{"formula": "Br6CsKRe", "sg": "F-43m", "xc": "PET-OMat-S (machine-learned potential)", "remark": "not the ground state", "E_f [eV per atom]": -1.2}
{"formula": "PdCo2Pt5Ni2", "sg": "P2/m", "case": "-1% uniaxial strain along [100]", "xc": "EAM (force field)", "average volume per atom [Å³/atom]": 13}
{"formula": "V3W2", "sg": "C2/m", "xc": "r2SCAN", "unit cell dimension a [Å]": 12.60, "cell length b [Å]": 4.264, "length of lattice vector c [Å]": 5.378, "D_calc [g/cc]": 12.10, "average nearest-neighbor distance [Å]": 2.612, "lattice angle β of the conventional cell [°]": 98.66}
{"formula": "HZO", "sg": "P-4m2", "xc": "PBEsol", "average volume per atom [Å³/atom]": 11}
{"formula": "CuGaSTe", "sg": "Cc", "case": "(001) in-plane biaxial strain of -1%", "xc": "HSE06", "average volume per atom [Å³/atom]": 23}
{"formula": "Be3HgS7Zn3", "sg": "R3m", "xc": "r²SCAN+rVV10", "remark": "doubtful: it includes the strain energy of another functional's geometry", "E_f [eV per atom]": -0.9}
{"formula": "AgCo4Ru3", "sg": "Cm", "xc": "PBEsol", "calculated bandgap energy [eV]": 0.0}
{"formula": "Ge3Ti", "sg": "Cmcm", "case": "at the lattice parameters of ScGe3", "xc": "r2SCAN", "average nearest-neighbor distance [Å]": 2.624, "mean bond length between the Ti site and its 10 nearest neighbours [Å]": 2.893}
{"formula": "GaIn3SSe2Te", "sg": "P1", "xc": "r²SCAN+D3(BJ)", "E_f [eV per atom]": -0.6}
{"formula": "AsLiSSe", "sg": "Cm", "case": "(100) in-plane biaxial strain of -1%", "xc": "SCAN", "orientationally averaged effective hole mass (harmonic average) [mₑ]": 0.092, "elastic strain energy [meV per atom]": 1.480, "average in-plane stress (σ_xx + σ_yy)/2 (tensile > 0) [GPa]": -0.979}
{"formula": "C6H6N2O5", "sg": "P21/c", "case": "at 1 GPa", "xc": "CHGNet 0.3.0+D3(BJ) (machine-learned potential)", "average volume per atom [Å³/atom]": 9, "experimental value": "C6H6N2O5 (P21/c) at ambient pressure: volume 10.14 Å³/atom (150 K, diffraction)"}
{"formula": "Ge2Sn4Se5Te", "sg": "P3m1", "xc": "N12", "E_f [eV per atom]": -0.3}
{"formula": "Ga4Pd3PtSr2", "sg": "P-4m2", "xc": "PET-OMat-S (machine-learned potential)", "compression modulus [GPa]": 76}
{"formula": "AsSb3Se3", "sg": "R-3m", "xc": "rev-vdW-DF2", "E_f [eV per atom]": -0.2}
{"formula": "Ca2RuAu3O6", "sg": "C2/m", "xc": "r2SCAN", "calculated bandgap energy [eV]": 0.0}
{"formula": "Al6CuRu2", "sg": "C2/c", "xc": "MACE-MPA-0 (machine-learned potential)", "G_Hill [GPa]": 33.36, "Hill-averaged Young's modulus [GPa]": 90.29, "Γ-point frequency of the computational cell's topmost phonon branch [cm^-1]": 322.3, "energy relative to the Immm ordering [meV per atom]": 2.734, "isotropic Poisson ratio (VRH)": 0.353, "longitudinal wave speed c_L in a polycrystal [km/s]": 5.586}
{"formula": "Ag6HfMg3Ti2", "sg": "Cmmm", "case": "uniaxial [100] strain of -1%", "xc": "HSE06", "net magnetic moment μ [μ_B/atom]": 0.3}
{"formula": "C3H6N10O3", "sg": "P1", "case": "under an applied pressure of 8 GPa", "xc": "r²SCAN+D3(BJ)", "cell length b [Å]": 6.586, "length of lattice vector c [Å]": 6.885, "D_calc [g/cc]": 2.311, "average nearest-neighbor distance [Å]": 1.184, "shortest O nearest-neighbour distance [Å]": 0.994, "relative volume change [%]": -18.44, "experimental value": "C3H6N10O3 (P1): a = 3.994, b = 6.999, c = 7.979 Å (single crystal, 296 K, single-crystal XRD, on the paper's own axes)"}
{"formula": "Cu2SeY2", "sg": "P-6m2", "xc": "HSE06", "electronic DOS in a window of about ±0.2 eV centered on the Fermi energy [states/eV per atom]": 0.406}
{"formula": "half-Heusler ErNiSb", "sg": "F-43m", "case": "-1% biaxial strain in the (110) plane", "xc": "HSE06", "average volume per atom [Å³/atom]": 20, "experimental value": "unstrained ErNiSb (F-43m): volume 20.55 Å³/atom (diffraction)"}
{"formula": "Al2LaPd2", "sg": "P4/nmm", "case": "(001) in-plane biaxial strain of +1.5%", "xc": "r2SCAN", "remark": "without LO-TO splitting", "top zone-centre optical mode [cm^-1]": 306}
{"formula": "CaGeIn2O6", "sg": "R-3", "case": "R-3 atomic arrangement with 40% mixed pairs", "xc": "r²SCAN-L", "calculated bandgap energy [eV]": 2.6}
{"formula": "AtCl2I", "sg": "P-1", "xc": "HISS+SOC", "calculated direct gap E_g,dir [eV]": 1.626, "orientationally averaged effective hole mass (harmonic average) [mₑ]": 1.490}
{"formula": "HfAl2F8", "sg": "C2/m", "case": "-1% biaxial strain in the (010) plane", "xc": "DD-PBE0", "calculated direct gap E_g,dir [eV]": 5.839}